First-principles data

| crystal | space group | measured | theory | volume [Å³/atom] |
|---|---|---|---|---|
| BaLu₂Te₄ | No. 63 | BaLu2Te4 (Pnma): volume 33.78 Å³/atom (293 K, diffraction) | r2SCAN+rVV10 | 33.9 |